Benchmark for TlFeC3O4N (P213)

### Volume
| source | value | notes |
|---|---|---|
| DFT (r2SCAN) | 17.36 Å³/atom | calculated |
| experiment | 17.35 Å³/atom | diffraction |